Calculated properties

HISS predicts that BiF3 (0001) in No. 165 (10.7 Å film) has a calculated E_gap of 6.84 eV. TASK gives a (100)-oriented film of Al2BP3 (about 7 Å thick (on the ordered crystal's own axes), with Sb for the outermost P) a calculated E_gap of 0.62 eV. r2SCAN+rVV10 predicts that HfZrCo2Ni2In2 in No. 115 has a calculated E_gap of 0.00 eV. hybrid DFT (HSE06) gives the (11-20) surface of In3GaAsSb3 in R3m (4.5 Å film) a calculated E_gap of 1.71 eV. hybrid DFT (HSE06) gives Pd4Ni2Si7Ge in No. 8 a calculated E_gap of 0.00 eV. DFT (r2SCAN) predicts that SrPt4P6 in No. 15 has a calculated E_gap of 0.54 eV. HSE12s predicts that K2NaScF6 (1 0 0) in No. 87 (11.9 Å film) has a calculated E_gap of 7.28 eV. hybrid DFT (HSE06) predicts that Ba4PtP in No. 15 has a calculated E_gap of 0.00 eV. hybrid DFT (HSE06) gives NbRhSb (1 1 0) in No. 216 (8.7 Å film) a calculated E_gap of 0.35 eV. optB88-vdW+U predicts that Ba2UMnS5O in I4mm has a calculated E_gap of 0.75 eV. DFT (r2SCAN) gives the (110) surface of V2Sn in I4/mmm (11.4 Å film) a calculated E_gap of 0.00 eV. hybrid DFT (HSE06) gives Sc6ZnSe5 (0 1 0) in No. 12 (17.2 Å film) a calculated E_gap of 0.00 eV. hybrid DFT (HSE06) gives Pb3S2Br2 (1 1 0) in No. 12 (8.0 Å film) a calculated E_gap of 2.95 eV. HSE12s predicts that the (11-20) surface of TiTaW in P3m1 (4.5 Å film) has a calculated E_gap of 0.00 eV. optB88-vdW gives Ca3Zn2Ge4 (0 1 0) in No. 12 (8.4 Å film) a calculated E_gap of 0.00 eV. hybrid DFT (HSE06) gives a (110)-oriented film of Co2PtNi2 (about 7 Å thick (on the ordered crystal's own axes), with Pd for the outermost Pt) a calculated E_gap of 0.00 eV. vdW-DF predicts that perovskite CsCaH3 in Pm-3m has a calculated E_gap of 3.48 eV. r2SCAN+D4 gives the (11-20) surface of LiO in P-6m2 (4.7 Å film) a calculated E_gap of 1.64 eV. Measurements on bulk LiO (P63/mmc) find an optical gap of 3.0 eV (powder, 295 K, UV/Vis diffuse reflectance). hybrid DFT (HSE06) predicts that CoGe (1 0 0) in No. 62 (13.4 Å film) has a calculated E_gap of 0.00 eV. As measured, bulk CoGe (P213) has a band gap of 0 eV (metallic, no gap). hybrid DFT (HSE06) gives CaMg3Zn (0 1 0) in No. 11 (6.4 Å film) a calculated E_gap of 0.00 eV. DFT-PBEsol predicts that α-Li2O has a calculated E_gap of 4.88 eV. Experimentally, it has a band gap of 8.0 eV (single crystal). hybrid DFT (HSE06) gives the (10-10) surface of CaY2Ag6 in P6/mmm (7.0 Å film) a calculated E_gap of 0.00 eV. hybrid DFT (HSE06) gives the (11-20) surface of 2H-YCuO2 in P63/mmc (8.8 Å film) a calculated E_gap of 3.35 eV. In the lab, bulk YCuO2 (phase not stated) shows an optical gap of 3.5 eV. HISS gives CsSrBiBr6 in No. 149 a calculated E_gap of 4.81 eV. hybrid DFT (HSE06) predicts that the (11-20) surface of Co2NiCu3 in P3m1 (7.4 Å film) has a calculated E_gap of 0.00 eV. hybrid DFT (HSE06) gives a (110)-oriented film of HgTl (about 11 Å thick, with Li for the outermost Hg) a calculated E_gap of 0.00 eV. HSEsol gives Pt8Al (1 0 0) in No. 139 (16.5 Å film) a calculated E_gap of 0.00 eV. HSE06+D3 gives a sheet of CdI2-type VBr2 in P-3m1 (2 layers) (remark: not the ground state) a calculated E_gap of 3.92 eV. hybrid DFT (HSE06) predicts that LaYMo2O8 in No. 119 (remark: doubtful) has a calculated E_gap of 1.21 eV. PBEsol+DMFT gives HfNb2Si2 in No. 127 a calculated E_gap of 0.00 eV. GW (G0W0 from r2SCAN) gives Ga4AsP2Bi in No. 111 a calculated E_gap of 0.55 eV. hybrid DFT (HSE06) predicts that ScAuSnS2Se in No. 63 has a calculated E_gap of 0.92 eV.